First-principles data

| Formula | Symmetry | Case | expt. | Theory | Remark | Calculated band-gap energy [eV] |
|---|---|---|---|---|---|---|
| orthorhombic PdPtSi2 | Pmn2_1, no. 31 | (100)-oriented surface, t_film = 7.2 Å | - | DFT-PBE | - | 0.0 |
| HfTiO4 | I41/amd | - | HfTiO4 (orthorhombic, Pbcn): optical gap = 3.42 eV (film, annealed, indirect allowed transition, XPS Hf:Ti 0.38:0.62, optical absorption) | DFT-HSE06 | - | 5.3 |
| orthorhombic KScSn2O6 | Pmm2, no. 25 | - | - | DFT-HSE06 | - | 3.0 |
| hexagonal CdSe | - | (11-20)-oriented surface, t_film = 6.4 Å | bulk CdSe (P63mc): band gap = 1.74 eV (300 K) | HSE06@PBE | - | 2.5 |
| orthorhombic KHg2 | Imma, no. 74 | (110)-oriented surface, t_film = 10.8 Å | bulk KHg2 (Imma): band gap = 0 eV (a metal, no gap) | DFT (LDA) | - | 0.0 |
| Mo3NbV2S12 | - | sheet | - | DFT-PBE | - | 0.0 |
| rhombohedral GaBAs2 | R3m, no. 160 | (11-20)-oriented surface, t_film = 3.7 Å | - | HSE06@PBE | - | 2.1 |
| trigonal Cu2ZrP2 | P-3m1, no. 164 | (0001)-oriented surface, t_film = 18.3 Å | - | DFT (LDA) | - | 0.0 |
| alpha-GeSe | Pnma, no. 62 | atomically thin sheet, layer count 2 | GeSe (Pnma): band gap = 1.26 eV (nanostructure, 4 layers, diffuse reflectance) | rSCAN | - | 1.3 |
| GaAlNP | P3m1 | (11-20) surface, 3.5 Å film | - | DFT-HSE06 | - | 3.5 |
| In3GaTe4 | I-42m | - | - | HSE03 | - | 0.0 |
| beta-MgCl2 | P-3m1, no. 164 | - | MgCl2 (R-3m): band gap = 9.2 eV | HSE06@PBE | - | 6.9 |
| orthorhombic BiPO4 | Cmcm, no. 63 | (001)-oriented surface, t_film = 14.4 Å | bulk BiPO4 (phase not stated): optical gap = 4.2 eV (Tauc-type extrapolation, hydrothermal powder, UV-Vis diffuse reflectance) | HSE06@PBE | - | 5.3 |
| rock-salt LaTe | - | (001)-oriented surface, t_film = 9.7 Å | bulk LaTe (NaCl type, Fm-3m): band gap = 0 eV (a metal, no gap) | RPBE | - | 0.0 |
| tetragonal Ba2SnPbO6 | P4/mmm, no. 123 | - | - | DFT (LDA) | - | 0.0 |
| orthorhombic InGa2N3 | Imm2, no. 44 | - | - | HSE06@PBE | - | 1.6 |
| orthorhombic ordered Hf0.5Zr0.5O2 | Pmmn, no. 59 | (010)-oriented surface, t_film = 3.6 Å | - | DFT-PBE | - | 3.7 |
| beta-Ge3N4 | P6_3/m, no. 176 | (0001)-oriented surface, t_film = 7.8 Å | - | HSE06@PBE | - | 1.8 |
| LaIn3 | Pm-3m | (111) surface, 11.1 Å film | bulk LaIn3 (AuCu3 type, Pm-3m): band gap = 0 eV (a metal, no gap) | DFT-PBEsol | - | 0.0 |
| GaAs | - | (110)-oriented surface, t_film = 16.3 Å | bulk GaAs (zincblende, F-43m): band gap = 1.42 eV (300 K, spectroscopic ellipsometry) | DFT-PBEsol | - | 0.8 |
| orthorhombic CsKTe3 | Cmc2_1, no. 36 | - | - | HSE06@PBE | - | 0.8 |
| trigonal GaAlAsSb | P3m1, no. 156 | (11-20)-oriented surface, t_film = 6.2 Å | - | DFT (LDA) | - | 0.4 |
| monoclinic ordered Sn0.5Ge0.5Se | P2_1/m, no. 11 | - | - | HSE06@PBE | doubtful: the k-points may have missed a band edge, or a crossing of bands | 1.0 |
| monoclinic ordered Sn0.5Si0.5O2 | P2, no. 3 | - | - | HSE06@PBE | - | 4.4 |